Simulation summary

[HSE06+D3] BrCl [Cmcm], +1% biaxial strain in the (100) plane: lattice constant a = 6.923 angstrom, lattice parameter b = 4.973 angstrom, lattice parameter c = 7.719 angstrom, density = 2.883 g cm⁻³, average nearest-neighbor distance ⟨dNN⟩ = 2.374 angstrom, minimum first-shell coordination distance d_min of Cl = 2.374 angstrom
[r2SCAN] HfO2 [Pca21], -3% uniaxial strain along [010]: lattice constant a = 5.274 angstrom, lattice parameter b = 4.858 angstrom, lattice parameter c = 5.074 angstrom, density = 10.76 g cm⁻³, average nearest-neighbor distance ⟨dNN⟩ = 2.036 angstrom, minimum first-shell coordination distance d_min of Hf = 2.004 angstrom; vs measured: unstrained HfO2 (phase not stated): density 10.108 g/cm³ (X-ray diffraction)
[r2SCAN] tetragonal PdO [P42/mmc], +1% uniaxial strain along [001]: lattice constant a = 3.041 angstrom, lattice parameter c = 5.427 angstrom, density = 8.098 g cm⁻³, average nearest-neighbor distance ⟨dNN⟩ = 2.038 angstrom, minimum first-shell coordination distance d_min of O = 2.038 angstrom, longest O–neighbour distance in the first coordination sphere = 2.038 angstrom; vs measured: unstrained PdO (P42/mmc): density 8.3 g/cm³; unstrained PdO (tetragonal, P42/mmc): a = 3.036, c = 5.327 Å
[PBEsol] rock-salt ZrC: lattice constant a = 4.671 angstrom, density = 6.728 g cm⁻³, average nearest-neighbor distance ⟨dNN⟩ = 2.336 angstrom, average distance between Zr and its 6 nearest neighbours = 2.336 angstrom; vs measured: a = 4.688 Å, density 6.7 g/cm³ (ceramic, bulk density)
[HSE06] wurtzite GaAs, +1.5% biaxial strain in the (11-20) plane: lattice constant a = 4.045 angstrom, lattice parameter c = 6.698 angstrom, density = 5.119 g cm⁻³, average nearest-neighbor distance ⟨dNN⟩ = 2.468 angstrom, minimum first-shell coordination distance d_min of As = 2.468 angstrom, longest As–neighbour distance in the first coordination sphere = 2.498 angstrom; vs measured: unstrained GaAs (P63mc): a = 3.989, c = 6.564 Å (powder); unstrained GaAs (zincblende, F-43m): density 5.32 g/cm³ (300 K)
[r2SCAN] Y4Hf3ZrSb4 [C2/m]: lattice constant a = 6.032 angstrom, lattice parameter b = 16.57 angstrom, lattice parameter c = 6.032 angstrom, density = 8.097 g cm⁻³, average nearest-neighbor distance ⟨dNN⟩ = 3.054 angstrom, conventional unit-cell parameter β = 90.32 deg
[r2SCAN+rVV10] Sn2TiS3Se3 [P3m1], at 1 GPa: lattice constant a = 3.652 angstrom, lattice parameter c = 17.70 angstrom, density = 5.021 g cm⁻³, average nearest-neighbor distance ⟨dNN⟩ = 2.566 angstrom
[r2SCAN] CsRbLiSb [P2_1/m]: lattice constant a = 6.826 angstrom, lattice parameter b = 6.572 angstrom, lattice parameter c = 7.643 angstrom, density = 3.478 g cm⁻³, average nearest-neighbor distance ⟨dNN⟩ = 3.242 angstrom, conventional unit-cell parameter β = 104.9 deg
[r2SCAN] ZnTiO3 [Cmc2_1], -1.5% uniaxial strain along [010]: lattice constant a = 3.026 angstrom, lattice parameter b = 13.50 angstrom, lattice parameter c = 5.121 angstrom, density = 5.120 g cm⁻³, average nearest-neighbor distance ⟨dNN⟩ = 1.887 angstrom, minimum first-shell coordination distance d_min of O = 1.835 angstrom; vs measured: unstrained ZnTiO3 (R-3): density 5.16 g/cm³
[HSE06] Pb4Se2STe [Cm], +2% uniaxial strain along [001]: lattice constant a = 14.50 angstrom, lattice parameter b = 4.377 angstrom, lattice parameter c = 7.752 angstrom, density = 7.869 g cm⁻³, average nearest-neighbor distance ⟨dNN⟩ = 2.976 angstrom, minimum first-shell coordination distance d_min of S = 2.854 angstrom
[r2SCAN] Rb2CdF4 [I4/mmm], +1.6% biaxial strain in the (001) plane: lattice constant a = 4.481 angstrom, lattice parameter c = 13.76 angstrom, density = 4.321 g cm⁻³, average nearest-neighbor distance ⟨dNN⟩ = 2.355 angstrom, minimum first-shell coordination distance d_min of Cd = 2.191 angstrom, longest Cd–neighbour distance in the first coordination sphere = 2.240 angstrom; vs measured: unstrained Rb2CdF4 (K2NiF4 type, I4/mmm): a = 4.414, c = 13.98 Å
[HSE06+D3] LaH2Br [R-3m], at 3 GPa: lattice constant a = 3.959 angstrom, lattice parameter c = 30.37 angstrom, density = 5.336 g cm⁻³, average nearest-neighbor distance ⟨dNN⟩ = 2.489 angstrom, minimum first-shell coordination distance d_min of H = 2.299 angstrom, longest H–neighbour distance in the first coordination sphere = 2.655 angstrom
[r2SCAN] Zr4RhGe [I422]: lattice constant a = 6.616 angstrom, lattice parameter c = 5.431 angstrom, density = 7.550 g cm⁻³, average nearest-neighbor distance ⟨dNN⟩ = 2.795 angstrom
[r2SCAN] NbAu [Cmme]: lattice constant a = 3.681 angstrom, lattice parameter b = 4.316 angstrom, lattice parameter c = 8.890 angstrom, density = 13.63 g cm⁻³, average nearest-neighbor distance ⟨dNN⟩ = 2.836 angstrom
[HSE06] BaSiN2 [Cmce]: lattice constant a = 5.600 angstrom, lattice parameter b = 11.43 angstrom, lattice parameter c = 7.570 angstrom, density = 5.302 g cm⁻³, average nearest-neighbor distance ⟨dNN⟩ = 1.999 angstrom; vs measured: a = 5.605, b = 11.361, c = 7.585 Å (150 K, diffraction, on the paper's own axes)
[r2SCAN] Mg2Cd3S5 [Imm2], +1% biaxial strain in the (100) plane: lattice constant a = 4.056 angstrom, lattice parameter b = 20.68 angstrom, lattice parameter c = 5.843 angstrom, density = 3.700 g cm⁻³, average nearest-neighbor distance ⟨dNN⟩ = 2.497 angstrom, minimum first-shell coordination distance d_min of Cd = 2.546 angstrom